Formula, Symmetry, System, Theory, Remark, Result, expt.
rhombohedral BiLiO₃, #148, -, SevenNet-l3i5 (machine-learned potential), -, second-order elastic constant C44 4.72 GPa; VRH Poisson's ratio 0.379; aggregate compressional wave velocity V_P 3.569 km/s; polycrystalline shear wave velocity 1.574 km/s; Debye temperature (elastic) 224.5 K, -
Ti3Fe5, Im-3m, -, DFT-PBEsol, -, lattice constant a 5.776 angstrom; ρ 7.288 g/cm3; mean nearest-neighbour distance 2.501 angstrom; minimum first-shell distance around Fe 2.501 angstrom; maximum first-shell bond length around iron 2.501 angstrom, -
tetragonal AlNiLa₂O₆, #123, -, revPBE, doubtful, magnetization M 0.04 μB/atom, -
tausonite (TiSrO₃), -, -0.8% uniaxial deformation along [110], DFT-PBE, -, computed smallest direct gap 2.167 eV, unstrained TiSrO3 (Pm-3m): smallest direct gap = 3.85 eV (spectroscopic ellipsometry at room temperature)
rhombohedral MnCoFe₂, #166, -, DFT-PBEsol, doubtful, density of states N(E) averaged over approximately E_F ± 0.2 eV 1.361 states/eV per atom; average Fermi velocity 2.932 10⁵ m/s; spin polarisation in the vicinity of the Fermi level -9.94 %; maximum local spin moment 1.308 μ_B; direction-averaged Drude plasma frequency 6.381 eV; intraband plasma frequency ω_p (E ∥ ab) 6.971 eV, -
tetragonal NiRuSi₂, #123, at 3 gigapascals, DFT-PBEsol, -, atomic volume 11.5 Å3/atom, -
zinc-blende Si₀.₅Ge₀.₅, #216, (110) plane strained biaxially by +2.4%, GW (G0W0 from PBEsol), -, computed smallest direct gap 1.840 eV, -
Sr2ScNbO6, I4/m, +1.5% uniaxial strain along [100], MACE-MPA-0+D3(BJ) (machine-learned potential), -, strain energy 1.819 meV atom⁻¹; σ_uniaxial (tensile > 0) 2.909 GPa, -
monoclinic CoMgO₂, #8, (100) plane strained biaxially by +1%, MACE-MPA-0 (machine-learned potential), -, atomic volume 12.4 Å3/atom, -
cubic ordered Si₀.₅Sn₀.₅, #221, at 2 gigapascals, AM05, doubtful: it includes the strain energy of another functional's geometry, relative enthalpy ΔH vs. the I4̄m2 polymorph 75.64 meV atom⁻¹, -
monoclinic ordered In₀.₅Ga₀.₂₅Sc₀.₂₅N, #8, -, DFT-PBE, -, atomic volume 14.6 Å3/atom, -
NbWS4, -, sheet, r2SCAN+SOC, -, work function Φ 6.06 eV, -
orthorhombic ordered In₀.₄Ga₀.₆As, #44, -, DFT-r2SCAN, -, lattice constant a 4.125 angstrom; unit-cell edge length b 20.63 angstrom; c lattice constant 5.859 angstrom; ρ 5.418 g/cm3; mean nearest-neighbour distance 2.492 angstrom; minimum first-shell distance around Ga 2.460 angstrom, -
orthorhombic SnCa₂Sb, #38, "biaxially strained by +2.4% in the (010) plane, cell otherwise fixed", DFT-PBEsol, -, density of states N(E) averaged over approximately E_F ± 0.2 eV 0.613 states/eV per atom; average Fermi velocity 4.766 10⁵ m/s; average in-plane stress (tensile positive) 2.057 GPa, -
hexagonal MoVSe₄, #187, at 6 gigapascals, DFT-PBE, -, magnetization M 0.13 μB/atom, -
orthorhombic ordered PtGe₀.₅Si₀.₅, #51, -, optB88-vdW, -, atomic volume 16.0 Å3/atom, -